First-principles data

- VAu2 intermetallic (Immm): PBEsol (remark: not the ground state) cell volume per atom 15.9 Å³ per atom; vs lab value: VAu2 (Cmcm): volume = 15.93 Å³/atom (diffraction)